Simulation summary

Mn2LiTe4 (No. 227) by SevenNet-0 (machine-learned potential) => c11 20.27 GPa, c12 26.48 GPa, c44 0.94 GPa
Sn3ZnO4, 2D form by GGA-PBEsol (remark: doubtful) => ionization energy 5.36 eV
WMo (Pmm2), -2.4% uniaxial strain along [010] by GGA-PBEsol => electronic DOS in a window of about ±0.2 eV centered on the Fermi energy 0.542 states/eV per atom, stress along the uniaxial loading direction (positive for tension) -8.546 GPa
TiSnS4, sheet by r²SCAN => EA 6.42 eV
B2 AgMg (No. 221) by vdW-DF-C09 => cell volume per atom 17.8 Å³/atom [experimental value: volume = 16.85 Å³/atom (diffraction)]
Co4GeSi3 (R3), -1.2% biaxial strain in the (10-10) plane by GFN1-xTB (tight binding) => cell volume per atom 11.5 Å³/atom
α-quartz silica, -1% uniaxial strain along [0001] by non-SCC DFTB (tight binding) => energy difference ΔE with respect to the unstrained lattice 0.253 meV per atom, stress along the uniaxial loading direction (positive for tension) -0.676 GPa
Ge2Y2Te5 (No. 164) by HSE => computed lowest direct bandgap 1.291 eV
GeSiO4 (No. 31), +4.5% shear strain between [001] and [100] by PBE+D3 => hole effective mass mh* harmonically averaged over directions 1.336 m_0
HfSiS (No. 129), +2% biaxial strain in the (001) plane by MACE-MPA-0 (machine-learned potential) => energy difference ΔE with respect to the unstrained lattice 12.79 meV per atom, mean in-plane stress (negative in compression) 5.976 GPa
antifluorite Na2S (Fm-3m) by LDA => computed band gap 2.16 eV
SnSiGe2 (No. 25), at 1 GPa by GGA-PBE (remark: doubtful; without LO-TO splitting) => highest Γ-point phonon frequency 342 cm^-1
CdZnSeTe (R3m) by GGA-PBE => cell volume per atom 29.4 Å³/atom
AgGaSeTe (Cc), +2.4% biaxial strain in the (001) plane by GW (G₀W₀@PBE) => computed lowest direct bandgap 0.842 eV
AlGa2P3 (No. 119), +0.75% biaxial strain in the (001) plane by GGA-PBEsol => out-of-plane strain ε⊥ for the (001) orientation -0.710 %
GaIn2N3 (No. 8) by SevenNet-l3i5+D3(BJ) (machine-learned potential) => E_form -0.18 eV atom⁻¹
VMoN2 (P4/mmm), at 6 GPa by revTPSS (remark: doubtful) => net magnetization 0.13 μB per atom
Ga3In2As5 (No. 160), +1% biaxial strain in the (0001) plane by GFN1-xTB (tight binding) => cell volume per atom 25.2 Å³/atom
PtMn3O (No. 115), +1.6% uniaxial strain along [110], other dimensions held by r²SCAN => electronic DOS in a window of about ±0.4 eV centered on the Fermi energy 0.387 states/eV per atom, largest local magnetic moment (spin contribution) 4.112 μB, energy difference ΔE with respect to the unstrained lattice 2.181 meV per atom, stress along the uniaxial loading direction (positive for tension) 3.247 GPa
HgCu2Cl4 (No. 121) by PET-OMAD-S (machine-learned potential) => E_form -0.51 eV atom⁻¹
CuNi2O4 (Fd-3m), +1.6% biaxial strain in the (001) plane, other dimensions held by MACE-MPA-0 (machine-learned potential) => energy difference ΔE with respect to the unstrained lattice 4.429 meV per atom, mean in-plane stress (negative in compression) 4.250 GPa
NbTa2SbO10 (No. 25) by GGA-PBE (remark: doubtful: it includes the strain energy of another functional's geometry) => E_form -2.26 eV atom⁻¹
GaAuSe2 (No. 156) by GGA-PBE => electronic DOS in a window of about ±0.2 eV centered on the Fermi energy 0.287 states/eV per atom, ⟨vF⟩ 2.992 10⁵ m/s
K2PtC2 (P-3m1) by GGA-PBE (remark: doubtful) => hole effective mass mh* harmonically averaged over directions 0.505 m_0
wurtzite boron nitride by PET-OMat-S (machine-learned potential) => VRH shear modulus G 376.2 GPa, aggregate Young's modulus Y (VRH) 837.2 GPa, c11 910.3 GPa, c12 143.6 GPa, c13 28.08 GPa, c33 1021 GPa [experimental value: BN (cubic (c-BN), F-43m): shear modulus = 405 GPa; BN (α, P63/mmc): Young's modulus = 84.83 GPa (ceramic, 298 K, hot-pressed, parallel to pressing direction)]
D023 ZrAl3 (I4/mmm) by EAM (force field) => cell volume per atom 18.5 Å³/atom [experimental value: volume = 17.26 Å³/atom (diffraction)]
Nb3WS8 (No. 187), +2% biaxial strain in the (0001) plane by LDA => computed band gap 0.00 eV
SnIn (No. 67), -4.5% biaxial strain in the (100) plane, other dimensions held by GGA-PBE => electronic DOS in a window of about ±0.2 eV centered on the Fermi energy 0.483 states/eV per atom, ⟨vF⟩ 10.43 10⁵ m/s, mean in-plane stress (negative in compression) -4.754 GPa
sodium aluminate (No. 160), at 4.5 GPa by GGA-PBE (remark: doubtful) => hole effective mass mh* harmonically averaged over directions 1.321 m_0
PdCd3 (Pm-3m), on the lattice of ZrCd3 by PET-MAD-S 1.6 (machine-learned potential) => polycrystalline longitudinal elastic wave velocity vl 2.715 km s⁻¹, isotropic aggregate VS 1.165 km s⁻¹, θD from elastic constants 142.0 K
Ga2NAs (Pm) by PET-OMat-S (machine-learned potential) => cell volume per atom 17.2 Å³/atom
ZnHg2Cd2Te5 (No. 160) by GGA-PBE => cell volume per atom 35.1 Å³/atom